Simulation summary

DFT (PBEsol) gives MnAu3 (space group Pm-3m) (remark: not the ground state) an electronic density of states near the Fermi level (within about 0.2 eV) of 0.589 states/eV per atom, a Fermi-surface average of vF of 5.408 10⁵ m/s, a spin polarization P close to the Fermi level of -46.39 %, a G_VRH of 26.27 GPa, an E_VRH of 74.61 GPa and an elastic constant C11 of 177.9 GPa.
DFT (PBEsol) gives NiAu4 (space group I4/mmm, No. 139) an electronic density of states near the Fermi level (within about 0.2 eV) of 0.493 states/eV per atom.
In the lab, unstrained Fe3Ge (hexagonal kagome, Mn3Sn type, P63/mmc) shows an ordered moment of 2 μB (for Fe). r2SCAN+SOC gives D019 Fe3Ge (ε_[0001] = +2.4%, uniaxial) an electronic density of states near the Fermi level (within about 0.2 eV) of 0.537 states/eV per atom, a largest local magnetic moment (spin contribution) of 2.531 μB and a magnitude of the largest atomic orbital magnetic moment of 0.051 μB.
DFT-LDA predicts that In4IrSc5 (space group P4/mmm, No. 123) has an electronic density of states near the Fermi level (within about 0.2 eV) of 0.857 states/eV per atom.
r2SCAN+rVV10 predicts that Zr2MnZn (space group P4/mmm) (at 7.5 GPa) has an electronic density of states near the Fermi level (within about 0.2 eV) of 0.689 states/eV per atom and a Fermi-surface average of vF of 3.650 10⁵ m/s.
SCAN+rVV10 gives Cu4Ag3Rh (space group P2/m, No. 10) ((001)-plane biaxial strain: +2.4%) an electronic density of states near the Fermi level (within about 0.2 eV) of 0.489 states/eV per atom.
As measured, NbC (Fm-3m) has a shear modulus of 198 GPa (room-temperature experiment of Brown et al. 1966) and a Young's modulus of 488 GPa (room-temperature experiment of Brown et al. 1966). As measured, NbC (cubic, Fm-3m) has a Poisson's ratio of 0.22 (293 K). HISS gives niobium carbide (space group F-43m, No. 216) an electronic density of states near the Fermi level (within about 0.2 eV) of 0.293 states/eV per atom, a Fermi-surface average of vF of 8.142 10⁵ m/s, a G_VRH of 89.62 GPa, an E_VRH of 238.6 GPa, an energy relative to the rock-salt phase of 615.3 meV/atom and a Poisson's ratio (Hill) of 0.331.
DFT (PBEsol) predicts that Ni5CuSb2 (space group R-3m) has an electronic density of states near the Fermi level (within about 0.2 eV) of 0.564 states/eV per atom.
DFT (PBEsol) predicts that ordered Zr0.5Ti0.5S (space group Pmma, No. 51) has an electronic density of states near the Fermi level (within about 0.2 eV) of 0.470 states/eV per atom.
DFT-LDA predicts that AlV3N (space group Cmcm, No. 63) has an electronic density of states near the Fermi level (within about 0.2 eV) of 0.872 states/eV per atom.
DFT (r2SCAN) predicts that Sn4Zn2Ba3 (space group C2/m, No. 12) ((001)-plane biaxial strain: +1%) has an electronic density of states near the Fermi level (within about 0.2 eV) of 0.246 states/eV per atom, an E(ε) − E(0) of 1.737 meV/atom and a direction-averaged in-plane stress σip (positive for tension) of 0.863 GPa.
DFT (r2SCAN) gives PdHf2N (space group Cmcm, No. 63) (ε_[100] = +3%, uniaxial) an electronic density of states near the Fermi level (within about 0.2 eV) of 0.577 states/eV per atom, an E(ε) − E(0) of 9.458 meV/atom and a uniaxial stress (tension positive) of 7.051 GPa.